Computed values

Within MACE-MPA-0 (machine-learned potential), Sr4CuCoN4 (space group No. 12) is found to have a volume of 18.2 Å³/atom.

Within PET-MAD-S 1.6 (machine-learned potential), AgAlTe2 (space group No. 156) is found to have a volume of 31.3 Å³/atom. In experiments on AgAlTe2 (I-42d), the volume is 29.31 Å³/atom (diffraction).

Within DFT (PBE), a N-for-C substitution in TaVC (space group No. 156) (1 in 9) is found to have a ΔE_sub of -1.14 eV.

Within DFT (PBEsol), the (110) Hf3AlN surface (space group No. 63) (9.5 Å film) is found to have a work function Φ of 3.51 eV.

A Ti-for-Sc substitution (site 2 of 2) in YSc4N5 (space group No. 12) (1 in 12) was studied in r2SCAN meta-GGA, where its calculated largest spacing between adjacent energy levels near the Fermi level equals 0.348 eV and its calculated E_LUMO − E_HOMO equals 0.000 eV.

3R-TaS2 (space group R3m) was studied in r2SCAN meta-GGA (remark: doubtful: it includes the strain energy of another functional's geometry), where its E_f equals -1.21 eV per atom. Experimentally, TaS2 (hexagonal) has a formation enthalpy of -354 kJ/mol (298 K).

the (11-20) CdZnSe2 surface (space group No. 156) (4.1 Å film) was studied in DFT-LDA (remark: doubtful: it includes the strain energy of another functional's geometry), where its γ_surf equals 0.43 J/m².

Within DFT (PBEsol), the (11-20) Ge3C surface (space group No. 160) (7.3 Å film) (remark: doubtful: it includes the strain energy of another functional's geometry) is found to have a γ_surf of 0.74 J/m².

Within PBE+D3(BJ), TiS2 (space group No. 164) is found to have an E_f of -1.43 eV per atom. In the lab, it shows a formation enthalpy of -407.1 kJ/mol (A (low-temperature solid), 298 K).

chalcopyrite MgSiN2 (space group No. 122) was studied in MACE-MPA-0 (machine-learned potential), where its E_f equals -1.20 eV per atom.

Within SCAN, CaMg2WO6 (space group No. 14) (remark: doubtful: it includes the strain energy of another functional's geometry) is found to have an E_f of -2.82 eV per atom.

Within DFT (PBEsol), the (11-20) RhCo surface (space group No. 187) (3.9 Å film) is found to have a γ_surf of 2.71 J/m².

Within DFT (PBE), the (11-20) MgHgZnTe3 surface (space group No. 156) (11.2 Å film) is found to have a γ_surf of 0.27 J/m².

Within DFT (PBEsol), the (100) surface of rutile TiO2 (space group P42/mnm) (6.9 Å film) is found to have an ionization potential (IP) of 7.81 eV. As measured, TiO2 (P42/mnm) has an ionisation energy of 8 eV ((110) face).

Within DFT (PBEsol), MgVCrO4 (space group Imma) is found to have a calculated E_LUMO − E_HOMO of 0.000 eV.

Within HSE06 hybrid DFT, the (110) HfSiO4 surface (space group No. 216) (8.8 Å film) is found to have an ionization potential (IP) of 6.74 eV.

A (001) surface slab of TaC (about 11 Å thick, with Nb for the outermost Ta) was studied in r2SCAN meta-GGA, where its work function Φ equals 3.54 eV.

Within HSE06+D3(BJ), the (010) CdZn2SSe2 surface (space group No. 8) (4.1 Å film) is found to have a CBM depth below vacuum of 3.23 eV.

InTe (space group No. 160) was studied in r2SCAN meta-GGA, where its electron effective mass equals 0.24 m_e. When InTe (tetragonal, I4/mcm) is measured, the electron mass is 0.09 m_e.

Within GFN1-xTB (tight binding), Si4SnGe3 (space group P-43m) is found to have a volume of 24.0 Å³/atom.

An atomically thin sheet of CdMnCl4 (space group No. 10) (2 layers) was studied in rev-vdW-DF2, where its net spin moment equals 0.83 μB/atom.

Within revPBE, Ni substituting for Pt in half-Heusler TiPtGe (space group F-43m) (1 in 8) (remark: doubtful: it includes the strain energy of another functional's geometry) is found to have a ΔE_sub of 0.80 eV.

Within rSCAN, Sc3TaO7 (space group No. 20) (remark: doubtful: it includes the strain energy of another functional's geometry) is found to have an E_f of -3.58 eV per atom.

Ba4Y2ScInSe10 (space group No. 8) was studied in PET-MAD-S 1.6 (machine-learned potential), where its bulk elastic modulus equals 35 GPa.